Simulation summary

formula, space group, case, method, remark, result, experiment
(0 1 0) Hg2Zn2STe3 surface, Cm, slab thickness = 6.5 Å, r2SCAN meta-GGA, -, calculated min. direct gap 1.710 eV, -
(1 0 0) SrCaTe4 surface, P4/nbm, slab thickness = 10.3 Å, HSE06 hybrid DFT, -, calculated min. direct gap 1.902 eV, -
SrAg4, I4/mmm, "(100) surface, 4.3 Å film", HSE06 hybrid DFT, doubtful, calculated min. direct gap 0.453 eV, -
HfSnPtSe6, Cm, "2D form, 2 monolayers", HSEsol, -, calculated min. direct gap 1.756 eV, -
HfZrSn2S8, -, "film, in (100) orientation,, thickness ≈ 12 Å, Te substituted for the outermost S", HSE06 hybrid DFT, -, calculated min. direct gap 0.595 eV, -
CdSnGe2O6, C2/c, "(001) surface, 10.5 Å film", HSE12s, -, calculated min. direct gap 2.755 eV, -
(1 1 0) Y3CuO6 surface, P-1, slab thickness = 11.5 Å, GGA-PBEsol, -, calculated min. direct gap 0.687 eV, -
AgHS, Ama2, -, HSE06 hybrid DFT, doubtful: it relaxed to a cell whose proportions differ from the given one's by over 8%, calculated min. direct gap 1.911 eV, -
(11-20) NaCd4P3 surface, R-3m, slab thickness = 4.3 Å, HSE06 hybrid DFT, -, calculated min. direct gap 1.241 eV, -
Ag2SiSeTe2, Cmc21, -, HSE06 hybrid DFT, -, calculated min. direct gap 1.494 eV, -
CaPb2Br6, C2/m, "sheet, 2 layers", HSE06 hybrid DFT, -, calculated min. direct gap 4.194 eV, -
Hf2PtS3Se3, Cm, -, HSE06+D3, -, calculated min. direct gap 1.638 eV, -
(11-20) CaAg2Se2 surface, P-3m1, slab thickness = 6.4 Å, GW (G0W0@PBEsol), -, calculated min. direct gap 2.143 eV, -
(1 0 0) BaSF surface, C2/m, slab thickness = 11.7 Å, HSE12s, -, calculated min. direct gap 2.923 eV, bulk BaSF (C2/m): band gap = 2.7 eV (optical reflectance)
(1 0 0) CdZn2SeTe2 surface, I-4m2, slab thickness = 6.4 Å, HSEsol, -, calculated min. direct gap 2.043 eV, -
SnS2, R-3m, "sheet, 1 layer", HSE06+D3, -, calculated min. direct gap 2.818 eV; hole effective mass (harmonic mean over directions) 0.439 m_e, bulk SnS2 (P-3m1): smallest direct gap = 2.88 eV (optical measurement)
(1 1 0) Ga2PBi surface, I-42d, slab thickness = 10.4 Å, HSE06 hybrid DFT, -, calculated min. direct gap 1.230 eV, -
(1 0 0) SnHg3S4 surface, I-42m, slab thickness = 15.0 Å, r2SCAN meta-GGA, -, calculated min. direct gap 0.594 eV, -
CdZn4Se4Te, I-4m2, "(100) surface, 8.2 Å film", HSE06 hybrid DFT, -, calculated min. direct gap 2.415 eV, -
(1 1 0) Ga2SiSe surface, I-42d, slab thickness = 8.0 Å, HSE06 hybrid DFT, -, calculated min. direct gap 1.769 eV, -
(0 1 0) Cd4ZnS4Se surface, Imm2, slab thickness = 8.1 Å, HSE06 hybrid DFT, -, calculated min. direct gap 2.468 eV, -
Ni2Se3S, C2/m, "2D form, 1-layer-thick film", HSE06+D3(BJ), -, calculated min. direct gap 0.556 eV, -
SnZnTe2, P63mc, "2D form, 2 monolayers", r²SCAN+D3(BJ), -, calculated min. direct gap 0.780 eV, -
(1 0 1) CaCl2 surface, P42/mnm, slab thickness = 10.4 Å, vdW-DF, -, calculated min. direct gap 5.088 eV, "bulk CaCl2 (Pnnm): band gap = 10.5 eV (single crystal, XPS and quantum yield)"
Ba2Cu2O3, -, "(100) film, about 13 Å thick (on the ordered crystal's own axes), with Ca for the outermost Ba", GGA-PBEsol, -, calculated min. direct gap 1.585 eV, -
LaTlI, P-3m1, "2D form, 2 monolayers", HSE06+D3, -, calculated min. direct gap 1.239 eV, -
Mo2SSeTe2, C2/m, "2D form, 1-layer-thick film", HSE06+D3, -, calculated min. direct gap 1.894 eV, -
(1 0 0) Pb3SSe2 surface, P21/m, slab thickness = 14.8 Å, vdW-DF-C09, -, calculated min. direct gap 0.703 eV, -
(0 1 0) Ba2GeO2Te2 surface, P21/m, slab thickness = 15.9 Å, HSE03, -, calculated min. direct gap 1.710 eV, -
(0 1 0) CuSnBiTe3 surface, P21/m, slab thickness = 8.5 Å, HSE06 hybrid DFT, -, calculated min. direct gap 1.565 eV, -
LiAgMoO4, I-4, -, GGA-PBEsol, -, calculated min. direct gap 3.002 eV, -
CsPb2F5, I4/mmm, -, r2SCAN meta-GGA, -, calculated min. direct gap 4.168 eV, -